As measured, Yb6Fe23 (Fm-3m) has a volume of 14.71 Å³/atom (diffraction). According to r²SCAN, Th6Mn23-type Yb6Fe23 [#225] has an average volume per atom of 15.0 Å^3/atom.
According to r2SCAN+rVV10, Al2GeTe [#122] has an average volume per atom of 26.5 Å^3/atom.
At the r²SCAN level, Ti4IrPd [P4/mmm] shows an average volume per atom of 15.6 Å^3/atom.
At the r2SCAN+rVV10 level, K6TlBr8 [#162] shows an average volume per atom of 35.0 Å^3/atom.
At the r²SCAN level, RbCuMgF6 [Imma] shows an average volume per atom of 14.3 Å^3/atom.
According to r²SCAN, Rb2RuTa3O12 [#166] has an average volume per atom of 15.5 Å^3/atom.
At the r²SCAN level, CaPd [Pnma] shows an average volume per atom of 23.2 Å^3/atom.
When CoPtF6 (R-3) is measured, the volume is 12.46 Å³/atom (diffraction). According to r2SCAN+U, CoPtF6 [P-31c] has an average volume per atom of 12.0 Å^3/atom.
Measurements on C8H19AlCl2N2 (P21) find a volume of 9.81 Å³/atom (100 K, diffraction). According to r2SCAN+rVV10, C8H19AlCl2N2 [#4] has an average volume per atom of 9.3 Å^3/atom.
At the r²SCAN level, CaPt2In7 [#139] shows an average volume per atom of 23.7 Å^3/atom.
At the r²SCAN level, Ni4PdPt4 [#139] shows an average volume per atom of 13.5 Å^3/atom.
According to r²SCAN, La5Co5Ga [#63] has an average volume per atom of 21.9 Å^3/atom.
At the r2SCAN+U level, MgMn3F8 [#221] shows an average volume per atom of 11.2 Å^3/atom.
At the r²SCAN level, BaH4I2O10·2H2O [#15] shows an average volume per atom of 10.4 Å^3/atom.
According to r2SCAN+rVV10, AgCu2PdCl8 [#10] has an average volume per atom of 22.5 Å^3/atom.
At the r2SCAN+rVV10 level, DyTlPo2 [R-3m] shows an average volume per atom of 35.9 Å^3/atom.
At the r²SCAN level, V4AlSnC2 [#187] shows an average volume per atom of 12.6 Å^3/atom.
When CoO2 (Cm) is measured, the volume is 10.12 Å³/atom (diffraction). According to r2SCAN+U, CoO2 [Pnnm] has an average volume per atom of 8.3 Å^3/atom.
According to r²SCAN, AgBOF2 [#14] has an average volume per atom of 11.7 Å^3/atom.
At the r2SCAN+rVV10 level, Ca3TeSe2 [#164] shows an average volume per atom of 27.7 Å^3/atom.
According to r²SCAN, SrBiNpO6 [P-31c] has an average volume per atom of 16.6 Å^3/atom.
At the r2SCAN+U level, CsCuInP6O18 [#2] shows an average volume per atom of 14.7 Å^3/atom.
At the r²SCAN level, LaPtP [#194] shows an average volume per atom of 21.2 Å^3/atom.
Experiment gives C6H6IKO4S (P21/c) a volume of 13.53 Å³/atom (296 K, diffraction). According to r2SCAN+rVV10, C6H6IKO4S [#14] has an average volume per atom of 12.7 Å^3/atom.
At the r²SCAN level, LiY2AlO [#123] shows an average volume per atom of 18.6 Å^3/atom.
At the r²SCAN level, TaNiRu [Cm] shows an average volume per atom of 14.0 Å^3/atom.
At the r²SCAN level, Ba3YbNb2O9 [P-3m1] shows an average volume per atom of 14.7 Å^3/atom.
According to r²SCAN, PbTiSbO6 [#163] has an average volume per atom of 13.0 Å^3/atom.
At the r2SCAN+U level, CeNb2VO8 [#65] shows an average volume per atom of 12.5 Å^3/atom.
At the r2SCAN+U+rVV10 level, FePCl8 [#57] shows an average volume per atom of 27.7 Å^3/atom.
According to r²SCAN, MnRhSi [Pnma] has an average volume per atom of 13.9 Å^3/atom.
At the r2SCAN+rVV10 level, La6AgSe5 [#12] shows an average volume per atom of 28.5 Å^3/atom.